Computed values

When Te2Se in P63mc (under 3 GPa) is calculated with r2SCAN+D3(BJ), the cell parameter a is 3.997 Å, the unit-cell edge length c is 12.15 Å, the volumetric mass density is 6.604 g/cm3, the mean nearest-neighbor separation is 2.880 Å, the shortest Se nearest-neighbour distance is 2.830 Å and the longest Se–neighbour distance in the first coordination sphere is 2.830 Å.
When RaAuSeF in P4/nmm (-0.5% biaxial strain in the (110) plane) is calculated with HSE06, the cell parameter a is 4.472 Å, the unit-cell edge length c is 9.382 Å, the volumetric mass density is 9.221 g/cm3, the mean nearest-neighbor separation is 2.746 Å, the shortest Ra nearest-neighbour distance is 2.730 Å and the longest Ra–neighbour distance in the first coordination sphere is 2.730 Å.
When TiCu3 in Pmmn is calculated with r2SCAN, the cell parameter a is 4.270 Å, the length of lattice vector b is 5.383 Å, the unit-cell edge length c is 4.384 Å, the volumetric mass density is 7.859 g/cm3, the mean nearest-neighbor separation is 2.517 Å and the shortest Ti nearest-neighbour distance is 2.557 Å.
When wurtzite BN (ε_[11-20] = -1.2%, uniaxial) is calculated with r2SCAN, the cell parameter a is 2.542 Å, the unit-cell edge length c is 4.214 Å, the volumetric mass density is 3.519 g/cm3, the mean nearest-neighbor separation is 1.552 Å, the shortest B nearest-neighbour distance is 1.552 Å and the longest B–neighbour distance in the first coordination sphere is 1.578 Å. Measurements on unstrained BN (w-BN, P63mc) find a = 2.55, c = 4.213 Å (298 K, X-ray structural analysis). Measurements on unstrained BN (wurtzite, P63mc) find a density of 3.48 g/cm³ (300 K).
When SnSi5C4Ge2 in P3m1 is calculated with r2SCAN, the cell parameter a is 3.402 Å, the unit-cell edge length c is 17.21 Å, the volumetric mass density is 4.354 g/cm3 and the mean nearest-neighbor separation is 1.979 Å.
When In2Se5S in P1 (-1% uniaxial strain along [001]) is calculated with r2SCAN+D3(BJ), the cell parameter a is 4.040 Å, the length of lattice vector b is 6.890 Å, the unit-cell edge length c is 8.819 Å, the volumetric mass density is 4.885 g/cm3, the mean nearest-neighbor separation is 2.430 Å and the shortest In nearest-neighbour distance is 2.475 Å.
When Sn2Ge3S2Se3 in R3m (under 2 GPa) is calculated with r2SCAN, the cell parameter a is 3.938 Å, the unit-cell edge length c is 51.42 Å, the volumetric mass density is 5.455 g/cm3, the mean nearest-neighbor separation is 2.670 Å, the shortest S nearest-neighbour distance is 2.572 Å and the longest S–neighbour distance in the first coordination sphere is 2.947 Å.
When vanadium cobalt silicide (VCoSi) in F-43m is calculated with r2SCAN, the cell parameter a is 5.381 Å, the volumetric mass density is 5.880 g/cm3, the mean nearest-neighbor separation is 2.330 Å, the shortest Co nearest-neighbour distance is 2.330 Å and the longest Co–neighbour distance in the first coordination sphere is 2.330 Å.
We ran r2SCAN on scheelite-type BaMoO4 in I41/a (+1.5% biaxial strain in the (001) plane) and found that its cell parameter a is 5.700 Å, its unit-cell edge length c is 12.56 Å, its volumetric mass density is 4.838 g/cm3, its mean nearest-neighbor separation is 1.935 Å, its shortest Mo nearest-neighbour distance is 1.774 Å and its longest Mo–neighbour distance in the first coordination sphere is 1.774 Å. When unstrained BaMoO4 (H0_4 type, I41/a) is measured, a = 5.57, c = 12.79 Å. When unstrained BaMoO4 (scheelite, I41/a) is measured, the density is 4.975 g/cm³.
When tungsten indium gallium oxide (W2InGaO8) in Imm2 (under 6 GPa) is calculated with r2SCAN, the cell parameter a is 6.526 Å, the length of lattice vector b is 6.533 Å, the unit-cell edge length c is 6.212 Å, the volumetric mass density is 8.529 g/cm3, the mean nearest-neighbor separation is 1.948 Å and the shortest O nearest-neighbour distance is 1.903 Å.
When TaMn intermetallic in Pm-3m is calculated with r2SCAN, the cell parameter a is 3.048 Å, the volumetric mass density is 13.83 g/cm3 and the mean nearest-neighbor separation is 2.640 Å.
When ScRh2Pt intermetallic in P4/mmm is calculated with r2SCAN, the cell parameter a is 3.943 Å, the unit-cell edge length c is 3.880 Å, the volumetric mass density is 12.27 g/cm3 and the mean nearest-neighbor separation is 2.766 Å.
We ran HSE06 on HfNF in R-3m and found that its cell parameter a is 3.621 Å, its unit-cell edge length c is 18.33 Å, its volumetric mass density is 10.12 g/cm3 and its mean nearest-neighbor separation is 2.217 Å.
We ran r2SCAN on yttrium scandium indium nitride (YSc2InN4) in P4/mmm ((001)-plane biaxial strain: -1%) and found that its cell parameter a is 4.612 Å, its unit-cell edge length c is 4.699 Å, its volumetric mass density is 5.808 g/cm3, its mean nearest-neighbor separation is 2.306 Å, its shortest In nearest-neighbour distance is 2.306 Å and its longest In–neighbour distance in the first coordination sphere is 2.350 Å.
We ran r2SCAN on ferroelectric LiNbO3 in R3c (at 3 GPa) and found that its cell parameter a is 5.088 Å, its unit-cell edge length c is 13.79 Å, its volumetric mass density is 4.762 g/cm3, its mean nearest-neighbor separation is 1.905 Å, its shortest Li nearest-neighbour distance is 2.017 Å and its longest Li–neighbour distance in the first coordination sphere is 2.208 Å. As measured, LiNbO3 (R3c) at ambient pressure has a density of 4.648 g/cm³ (single crystal, 298 K, congruent composition, Li/Nb = 0.940). As measured, LiNbO3 (trigonal R3c) at ambient pressure has a = 5.147, c = 13.856 Å (298 K).
When Fr2MnI2Cl4 in I4/mmm ((001)-plane biaxial strain: -1%) is calculated with r2SCAN, the cell parameter a is 8.046 Å, the unit-cell edge length c is 9.644 Å, the volumetric mass density is 4.769 g/cm3, the mean nearest-neighbor separation is 2.719 Å, the shortest Mn nearest-neighbour distance is 2.280 Å and the longest Mn–neighbour distance in the first coordination sphere is 2.280 Å.
We ran r2SCAN on gallium antimonide (Ga2Sb) in P63/mmc (ε_[0001] = -1.2%, uniaxial) and found that its cell parameter a is 5.055 Å, its unit-cell edge length c is 5.941 Å, its volumetric mass density is 6.599 g/cm3, its mean nearest-neighbor separation is 2.936 Å, its shortest Ga nearest-neighbour distance is 2.918 Å and its longest Ga–neighbour distance in the first coordination sphere is 3.275 Å.
We ran r2SCAN on ZrRh2Cu intermetallic in P4/mmm and found that its cell parameter a is 4.021 Å, its unit-cell edge length c is 3.651 Å, its volumetric mass density is 10.14 g/cm3 and its mean nearest-neighbor separation is 2.716 Å.
We ran r2SCAN on strontium sulfide (SrS2) in I4/mcm (under 3 GPa) and found that its cell parameter a is 6.036 Å, its unit-cell edge length c is 7.528 Å, its volumetric mass density is 3.675 g/cm3, its mean nearest-neighbor separation is 2.409 Å, its shortest Sr nearest-neighbour distance is 3.046 Å and its longest Sr–neighbour distance in the first coordination sphere is 3.046 Å. Experimentally, SrS2 (I4/mcm) at ambient pressure has a = 6.095, c = 7.616 Å (cell quoted from ICSD entry 642).
When 2H-WSe2 in P63/mmc (ε_[11-20] = -0.5%, uniaxial) is calculated with r2SCAN+D3(BJ), the cell parameter a is 3.298 Å, the unit-cell edge length c is 13.08 Å, the volumetric mass density is 9.239 g/cm3, the mean nearest-neighbor separation is 2.528 Å, the shortest W nearest-neighbour distance is 2.528 Å and the longest W–neighbour distance in the first coordination sphere is 2.532 Å. Measurements on unstrained WSe2 (hexagonal, P63/mmc) find a = 3.29, c = 12.95 Å and a density of 9 g/cm³.
We ran r2SCAN on orthorhombic ZnGeN2 and found that its cell parameter a is 5.447 Å, its length of lattice vector b is 6.425 Å, its unit-cell edge length c is 5.188 Å, its volumetric mass density is 6.074 g/cm3 and its mean nearest-neighbor separation is 1.898 Å. As measured, ZnGeN2 (Pna21) has a = 6.45, b = 5.462, c = 5.193 Å (ordered orthorhombic, wurtzite-derived, powder X-ray diffraction, on the paper's own axes).
We ran r2SCAN on lanthanum yttrium oxide (LaYO3) in P-6m2 and found that its cell parameter a is 6.158 Å, its unit-cell edge length c is 3.149 Å, its volumetric mass density is 4.428 g/cm3 and its mean nearest-neighbor separation is 2.338 Å.
We ran r2SCAN on AgBC4N4 in P-43m and found that its cell parameter a is 5.743 Å, its volumetric mass density is 1.952 g/cm3, its mean nearest-neighbor separation is 1.303 Å, its shortest C nearest-neighbour distance is 1.150 Å and its longest C–neighbour distance in the first coordination sphere is 1.150 Å. Measurements on AgBC4N4 (P-43m) find a = 5.732 Å (single crystal, single-crystal X-ray diffraction) and a density of 1.964 g/cm³ (cubic, X-ray density).
When B1 MgSe (under 4.5 GPa) is calculated with r2SCAN, the cell parameter a is 5.357 Å, the volumetric mass density is 4.463 g/cm3, the mean nearest-neighbor separation is 2.678 Å, the shortest Se nearest-neighbour distance is 2.678 Å, the longest Se–neighbour distance in the first coordination sphere is 2.678 Å and the volumetric change is -5.769 %. Measurements on MgSe (rock salt, Fm-3m) at ambient pressure find a density of 4.21 g/cm³. Measurements on MgSe (rock-salt, Fm-3m) at ambient pressure find a = 5.45 Å (298 K).
When MgCdPt2In2 intermetallic in P-4m2 ((001)-plane biaxial strain: +1%) is calculated with r2SCAN, the cell parameter a is 4.548 Å, the unit-cell edge length c is 6.254 Å, the volumetric mass density is 9.709 g/cm3, the mean nearest-neighbor separation is 2.753 Å, the shortest Cd nearest-neighbour distance is 2.780 Å and the longest Cd–neighbour distance in the first coordination sphere is 2.780 Å.
When KH2PO3S in Cm is calculated with HSE06, the cell parameter a is 6.601 Å, the length of lattice vector b is 6.313 Å, the unit-cell edge length c is 6.018 Å, the volumetric mass density is 2.137 g/cm3, the mean nearest-neighbor separation is 1.494 Å and the β (conventional cell) is 109.5 degrees. Experimentally, it has a = 6.549, b = 6.317, c = 5.894 Å (293 K, X-ray diffraction, on the paper's own axes).
When strontium copper silver arsenide (Sr3CuAg2As3) in R32 is calculated with r2SCAN, the cell parameter a is 7.617 Å, the unit-cell edge length c is 13.10 Å, the volumetric mass density is 5.804 g/cm3, the mean nearest-neighbor separation is 2.744 Å, the shortest As nearest-neighbour distance is 2.406 Å and the longest As–neighbour distance in the first coordination sphere is 2.608 Å.
We ran r2SCAN on cadmium sulfide (CdS) in R3m and found that its cell parameter a is 4.162 Å, its unit-cell edge length c is 50.77 Å, its volumetric mass density is 4.723 g/cm3 and its mean nearest-neighbor separation is 2.544 Å. When CdS (P63mc) is measured, the density is 4.82 g/cm³ (300 K).
We ran r2SCAN on AlBN2 in P3m1 (at 4 GPa) and found that its cell parameter a is 2.842 Å, its unit-cell edge length c is 4.630 Å, its volumetric mass density is 3.375 g/cm3, its mean nearest-neighbor separation is 1.635 Å, its shortest B nearest-neighbour distance is 1.513 Å and its longest B–neighbour distance in the first coordination sphere is 1.513 Å.
We ran r2SCAN on full-Heusler Ba2AuSb and found that its cell parameter a is 8.265 Å, its volumetric mass density is 6.980 g/cm3, its mean nearest-neighbor separation is 3.579 Å, its shortest Ba nearest-neighbour distance is 3.579 Å and its longest Ba–neighbour distance in the first coordination sphere is 3.579 Å.
When Li5AgCu4 in Cmmm is calculated with r2SCAN, the cell parameter a is 3.738 Å, the length of lattice vector b is 19.65 Å, the unit-cell edge length c is 3.737 Å, the volumetric mass density is 4.799 g/cm3, the mean nearest-neighbor separation is 2.577 Å and the shortest Cu nearest-neighbour distance is 2.481 Å.
We ran HSE06 on indium aluminum oxide (In3AlO6) in P-6m2 (ε_[11-20] = +0.8%, uniaxial) and found that its cell parameter a is 3.408 Å, its unit-cell edge length c is 12.07 Å, its volumetric mass density is 6.355 g/cm3, its mean nearest-neighbor separation is 2.018 Å, its shortest Al nearest-neighbour distance is 1.832 Å and its longest Al–neighbour distance in the first coordination sphere is 1.979 Å.